compound, space group, case, expt., method, cell volume per atom [Å³ per atom]
In4AsBi3, "P-43m, #215", -, -, rev-vdW-DF2, 36.6
InAl2P2Sb, I-4m2, at 8 GPa, -, DFT-LDA, 22.0
Sn2LaLiO6, "R3, #146", -, -, SevenNet-0+D3(BJ) (machine-learned potential), 12.7
Lu2In, P63/mmc, -, -, HSE06 hybrid DFT, 26.7
AlSe, Fm-3m, -, -, HSE06 hybrid DFT, 19.9
TiNb2C3, "Immm, #71", -, -, SOGGA, 10.6
In2CaO4, "Fd-3m, #227", (001) plane strained biaxially by -1.2%, -, HSE06 hybrid DFT, 14.1
AgTi2B2, "Cmmm, #65", -, -, r2SCAN meta-GGA, 11.9
L1₂-ordered AgPt3, -, (001) plane strained biaxially by +0.8%, unstrained AgPt3 (Pm-3m): volume = 14.83 Å³/atom (diffraction), EAM (force field), 15.1
WNi2, P6/mmm, -, -, DFT (PBEsol), 12.0
Sc3InN4, P-43m, -, -, DFT (PBEsol), 14.5
BiNiIn2AgSb, "C2, #5", -, -, r2SCAN meta-GGA, 22.0
Al4NP2As, "Pmm2, #25", under uniaxial strain of +1% in the [001] direction, -, PET-MAD-S 1.6 (machine-learned potential), 18.0
Al4SbAs3, "P2_1, #4", -, -, r2SCAN+D4, 22.3
RuNbSi, "I4mm, #107", -, -, PET-OMat-S (machine-learned potential), 14.7
Ga7Zr, "Fm-3m, #225", -, -, r2SCAN meta-GGA, 17.6
BaCd2P2, "I4/mmm, #139", -, -, vdW-DF3-opt2, 24.4
AlIn, "Cmcm, #63", -, -, PET-OMAD-S (machine-learned potential), 21.1
AlGa3P2As2, "R3m, #160", (11-20) plane strained biaxially by +3%, -, DFT (PBEsol), 22.4
GaAu2MgBa, "I-4m2, #119", -, -, DFT-LDA, 22.5
ZnSeO4, "I4_1/a, #88", -, -, rVV10, 12.3
RuWVTa, "P4mm, #99", under uniaxial strain of -3% in the [110] direction, -, rVV10, 15.6
Cu3BaO4, "Cmmm, #65", under uniaxial strain of +1.5% in the [001] direction, unstrained Cu3BaO4 (Cmmm): volume = 14.97 Å³/atom (diffraction), BEEF-vdW, 16.0
CuS, "Pmmn, #59", -, CuS (P63/mmc): volume = 17.04 Å³/atom (diffraction), DFT-LDA, 15.3
TlCs2Cl5, "I4mm, #107", -, TlCs2Cl5 (Pnma): volume = 32.49 Å³/atom (diffraction), r2SCAN+D4, 36.4
PdRuHf2, "Fm-3m, #225", -, -, DFT (PBEsol), 17.1
Hf4N4SO, Cmmm, -, -, DFT-LDA, 17.9
NaTe, "R3m, #160", -, -, vdW-DF2, 34.4
Ga7AlAs7Sb, R3m, -, -, GFN1-xTB (tight binding), 24.4
BaTiAs2S8, P-3, -, -, r2SCAN meta-GGA, 23.3
cubic perovskite FeSrO3, "Pm-3m, #221", (110) plane strained biaxially by -3%, -, SevenNet-0 (machine-learned potential), 11.6
Sc4PAsSb2, "P2/m, #10", -, -, PET-OMat-S (machine-learned potential), 22.4